{"compound": "BiSBr", "system": "nanosheet, under an in-plane biaxial strain of +1.5%", "method": "PBEsol", "calculated band gap E_g [eV]": 1.5}
{"compound": "Pb2ZrTiO6", "space_group": "No. 25", "system": "+2.25% shear deformation between [100] and [001]", "method": "mBJ", "calculated band gap E_g [eV]": 3.1}
{"compound": "Sn3HfF10", "space_group": "No. 47", "system": "12 GPa", "method": "r2SCAN", "calculated band gap E_g [eV]": 2.3}
{"compound": "HfSSe", "space_group": "No. 156", "system": "2 GPa", "method": "PBE0", "calculated band gap E_g [eV]": 1.9}
{"compound": "TiWSe5", "space_group": "No. 31", "system": "2.5 GPa", "method": "HSE06", "calculated band gap E_g [eV]": 1.0}
{"compound": "BaPbZr2O6", "space_group": "No. 25", "method": "PBEsol", "calculated band gap E_g [eV]": 3.4}
{"compound": "Ga3AlO6", "space_group": "No. 8", "system": "2 GPa", "method": "PBE0@PBE", "calculated band gap E_g [eV]": 5.0, "observed": "Al0.5Ga1.5O3 (alloy, monoclinic beta, C2/m): band gap 5.15 eV (film, XPS energy loss onset)"}
{"compound": "HfZrSe6", "system": "nanosheet, under an in-plane biaxial strain of +3%", "method": "PBE", "calculated band gap E_g [eV]": 0.6}
{"compound": "WSSe", "space_group": "No. 156", "system": "at the lattice parameters of GeSSe", "method": "WC", "calculated band gap E_g [eV]": 0.0, "observed": "WSSe (R3m): optical gap 1.77 eV (film, 1 layer, 295 K, micro-photoluminescence peak)"}
{"compound": "MgCdS2", "space_group": "P3m1", "system": "-3% uniaxial strain along [11-20]", "method": "GW (G0W0 from PBE)", "calculated band gap E_g [eV]": 3.1}
{"compound": "Hf2ZrSe6", "space_group": "No. 164", "system": "biaxially strained by -1.2% in the (0001) plane", "method": "PBE0", "calculated band gap E_g [eV]": 1.3}
{"compound": "NiO2", "system": "nanosheet", "method": "HSE06", "remark": "doubtful: the step to a band edge, which was taken from another method's bands, may not hold here", "calculated band gap E_g [eV]": 2.9}
{"compound": "WMoO6", "system": "sheet", "method": "r2SCAN", "calculated band gap E_g [eV]": 1.8}
{"compound": "Sr2HfPbO6", "space_group": "No. 225", "method": "GW (G0W0 from PBE)", "calculated band gap E_g [eV]": 3.7}
{"compound": "1T-HfSe2", "space_group": "P-3m1", "method": "LDA", "remark": "doubtful: the gap is so narrow that the bands may be crossed or inverted", "calculated band gap E_g [eV]": 0.0, "observed": "band gap 1.24 eV (300 K, transmittance and thermoreflectance)"}
{"compound": "rutile GeO2", "space_group": "P42/mnm", "system": "+1.5% uniaxial strain along [110]", "method": "PBE", "calculated band gap E_g [eV]": 1.1, "observed": "unstrained GeO2 (rutile, P42/mnm): band gap 4.68 eV (10 K, optical absorption)"}